Computed values

formula, symmetry, system, theory, remark, calculated band gap [eV], observed
In₂Al₅Sb₄As₃, "R3m, No. 160", at 1 GPa, r²SCAN, -, 0.81, -
AgCu2Zn4, I4/mmm, on the lattice of MgCu2Zn4, LDA, -, 0.00, -
CsRbCd2P2, P4mm, -1.6% biaxial strain in the (001) plane, PBEsol, -, 0.54, -
Mo2RuAl9, P312, -, r2SCAN+SOC, -, 0.00, -
Mg₃Zn₃S₂Te₃Se, "Cm, No. 8", -1% uniaxial strain along [010], HSE06, -, 2.38, -
tetragonal lanthanum vanadate, -, -, HSEsol, -, 4.47, "LaVO4 (monoclinic monazite, P21/c): band gap 3.4 eV (powder, 300 K, diffuse reflectance)"
Ti3Si, I4/mmm, on the lattice of Ti3Ge, PBEsol, -, 0.00, -
RbGaBr3, C2/m, -, DD-r2SCANH, -, 5.72, -
Ra₂SeF₂, "I4/mmm, No. 139", -, HSE06, -, 3.62, -
CuAgAl₂C₂O₂Cl₈, "P1, No. 1", -, rev-vdW-DF2, -, 3.58, -
YbNi₄Au, "F-43m, No. 216", -, r²SCAN, 4f levels left out, 0.00, -
AgAlSiSe4, I-4, -, HSE12, -, 3.22, -